Simulation summary

NaSr₃BiO₆ (R-3c), -1.2% uniaxial strain along [1-100] / PBE (remark: doubtful) / directionally averaged hole effective mass (harmonic mean): 2.452 m_0
CrAl₂F₉ (P-3m1) / r²SCAN / total magnetic moment per atom: 0.2 μB/atom
T′-La₂CuO₄ / PBE (remark: doubtful) / D(E) averaged from about 0.2 eV below to about 0.2 eV above EF: 0.124 states/eV per atom
ordered Ge₁.₅Si₀.₅C (P3m1) / LDA / cell volume per atom: 15 Å³/atom
Fe2IrNi5 (I4/mmm), at 16 GPa / optB88-vdW / total magnetic moment per atom: 1.1 μB/atom
Pt4S3Se5 (P3m1), +4.5% shear strain between [0001] and [1-100] / optB88-vdW / D(E) averaged from about 0.4 eV below to about 0.4 eV above EF: 0.181 states/eV per atom / strain energy per atom: 2.728 meV atom⁻¹ / shearing stress: 0.852 GPa
ordered Zr₀.₅Ti₀.₅Ge (Pmmn) / PBEsol / cell volume per atom: 17 Å³/atom
GeS, two-dimensional crystal, +1.2% biaxial strain in its plane / PBE / me*: 0.37 m_0
Al3P2As (P3m1) / MACE-MPA-0 (machine-learned potential) / cell volume per atom: 21 Å³/atom
Ga2AlBi3 (I-4m2) / revPBE / E_form: 0.0 eV per atom
CoRh2O4 (Fd-3m), +2% biaxial strain in the (001) plane, other dimensions held / r²SCAN / largest atomic spin magnetic moment: 2.581 Bohr magnetons / ⟨σ∥⟩ (tension positive): 8.029 GPa; vs measured: unstrained CoRh2O4 (cubic spinel, Fd-3m): ordered moment = 3.11 μB (for Co, 4 K, neutron powder diffraction)
Sb4SeTe5 (C2/m), -1.5% uniaxial strain along [100] / LDA / cell volume per atom: 30 Å³/atom
ordered Hf₀.₇₅Ti₀.₂₅W₂ (R3m) / WC / theoretical energy gap: 0.0 eV
ordered Hf₀.₇₅Zr₀.₂₅Se₂, two-dimensional crystal, +6% uniaxial strain along a shortest lattice vector / r²SCAN / directionally averaged hole effective mass (harmonic mean): 0.200 m_0
CoPt (Pm-3m) / PBEsol (remark: doubtful: the cell is unstable against strain in DFT) / elastic stiffness coefficient c11: 124.6 GPa / elastic stiffness coefficient c12: 300.8 GPa / elastic stiffness coefficient c44: 144.1 GPa
ordered In₀.₅Ga₀.₅P₀.₆₂₅As₀.₃₇₅ (Cm) / PBE+D4 (remark: doubtful: it includes the strain energy of another functional's geometry) / E_form: -0.3 eV per atom